Simulation summary

| Formula | Space group | Case | Method | Remark | Result | experiment |
|---|---|---|---|---|---|---|
| CGe2Si5 | P3m1 | - | LDA | - | volume 18 Å³ per atom | - |
| SrRuO3 | Imma | - | HSE06 | - | net magnetization 0.4 μ_B/atom | SrRuO3 (Pnma): net moment 0.324 μB/atom (roughly, extrapolated to 0 K, by SQUID magnetometry, on a single crystal) |
| α-BeO | - | (10-10)-plane biaxial strain: -1% | PBEsol | - | lowest zone-centre optic mode frequency (negative when imaginary) 323.2 cm^-1; directionally averaged lattice thermal conductivity κL at room temperature 389.9 W/(m K); in-plane (⊥ c) lattice thermal conductivity at room temperature 386.8 W/(m K); lattice thermal conductivity κL along c at room temperature 395.9 W/(m K); isotropic average of the lattice thermal conductivity tensor at room temperature in the absence of isotopic disorder 397.9 W/(m K) | unstrained BeO (P63mc): thermal conductivity 240 W/(m K) (298 K), thermal conductivity 220 W/(m K); unstrained BeO (bromellite, P63mc): thermal conductivity 370 W/(m K) (in the basal plane) |
| RhAl | R-3m | - | HSE12 | - | calculated Eg 0.0 eV | - |
| MgZr2Rh | P4mm | P = 4.5 GPa | PBEsol | - | N(E) within ~0.2 eV of EF 0.471 states/eV per atom; mean Fermi speed 4.156 10⁵ m/s | - |
| BaCa4Cd | P4/mmm | (001)-plane biaxial strain: -3% | PBEsol | without LO-TO splitting | maximum zone-center phonon frequency (no LO-TO splitting) 165 cm^-1 | - |
| AgCu2SiS4 | I-42m | - | r2SCAN | - | electrical resistivity at 300 K 92 μΩ·cm | - |
| Ta2Nb2CN | P-3m1 | - | PET-MAD-S 1.6 (machine-learned potential) | - | Hill shear modulus 74.66 GPa; VRH Young's modulus 202.0 GPa; elastic modulus C11 373.8 GPa; elastic modulus C12 134.8 GPa; elastic modulus C13 164.3 GPa; elastic modulus C33 391.4 GPa | - |
| FrAlS2 | C2/c | - | PBEsol | - | ΔEf -1.3 eV/atom | - |
| Mo2Cr3Fe | R-3m | under uniaxial strain of +3% in the [11-20] direction | OFR2 | - | N(E) within ~0.2 eV of EF 1.454 states/eV per atom; strain energy 8.892 meV atom⁻¹; applied uniaxial stress (σ > 0 for tension) 7.599 GPa | - |
| La2IrAg | P21/m | - | PBEsol | - | Debye temperature from elastic wave velocities 162.3 K | - |
| Au2MnGeSe4 | I-42m | - | vdW-DF2 | doubtful | volume 29 Å³ per atom | - |
| α-Li2O | - | (110)-plane biaxial strain: -4.5%, cell clamped out of plane | DD-r2SCANH | - | calculated lowest direct band-gap energy E_dir 9.897 eV | - |
| CaMgZn2Al | I-4m2 | -1.5% biaxial strain in the (001) plane | SOGGA | - | volume 20 Å³ per atom | - |
| Gd3AlC | Pm-3m | -3.6% biaxial strain in the (001) plane, other dimensions held | SevenNet-0 (machine-learned potential) | - | strain energy 40.30 meV atom⁻¹; mean in-plane stress (negative in compression) -8.318 GPa | - |
| BaCaAg2P2 | P-3m1 | - | PBEsol | - | Hill shear modulus 37.61 GPa; VRH Young's modulus 94.48 GPa; elastic modulus C11 143.6 GPa; elastic modulus C12 50.64 GPa; elastic modulus C13 37.44 GPa; elastic modulus C33 76.09 GPa | - |
| Ag8SF6 | R-3 | - | PBEsol+D3(BJ) | doubtful: it includes the strain energy of another functional's geometry | ΔEf -0.7 eV/atom | - |
| Sc2S2Te | P-3m1 | - | PBEsol | doubtful | mean clamped-ion dielectric constant 11.77; directionally averaged lattice thermal conductivity κL at room temperature 2.000 W/(m K); in-plane (⊥ c) lattice thermal conductivity at room temperature 1.779 W/(m K); lattice thermal conductivity κL along c at room temperature 2.442 W/(m K); isotropic average of the lattice thermal conductivity tensor at room temperature in the absence of isotopic disorder 2.010 W/(m K); long-wavelength refractive index n∞ averaged over polarisation directions 3.430 | - |
| RbI | P63/mmc | - | HSE06 | - | lattice parameter a 5.141 Å; c-axis lattice parameter 9.027 Å; theoretical density 3.413 g/cm³; ⟨dNN⟩ 3.729 Å; average nearest-neighbor distance around I (CN = 6) 3.729 Å | RbI (NaCl type, Fm-3m): density 3.55 g/cm³ |
| Zn4Si | I-42m | in the Au4Si lattice | PBEsol | - | N(E) within ~0.2 eV of EF 0.346 states/eV per atom; ħω_p (directional average) 7.829 eV; basal-plane Drude plasma energy ħω_p 7.258 eV; Drude plasma frequency for light polarized along c 8.861 eV; direction-averaged ρλ 9.224 10⁻¹⁶ Ω m²; product of resistivity and electron mean free path in the ab plane 10.77 10⁻¹⁶ Ω m² | - |
| RbHPo | Amm2 | - | r2SCAN | - | volume 34 Å³ per atom | - |
| Pb4S2SeTe | I-42m | - | PBEsol | - | ΔEf -0.2 eV/atom | - |
| AgLi2LaP2 | P-3m1 | uniaxial [0001] strain of +3%, laterally clamped | HSE06 | doubtful: the k-points may have missed a band edge, or a crossing of bands | calculated Eg 0.8 eV | - |
| LaCuSi3 | I4mm | - | PET-MAD-S 1.6 (machine-learned potential) | - | lowest zone-centre optic mode frequency (negative when imaginary) 104.8 cm^-1 | - |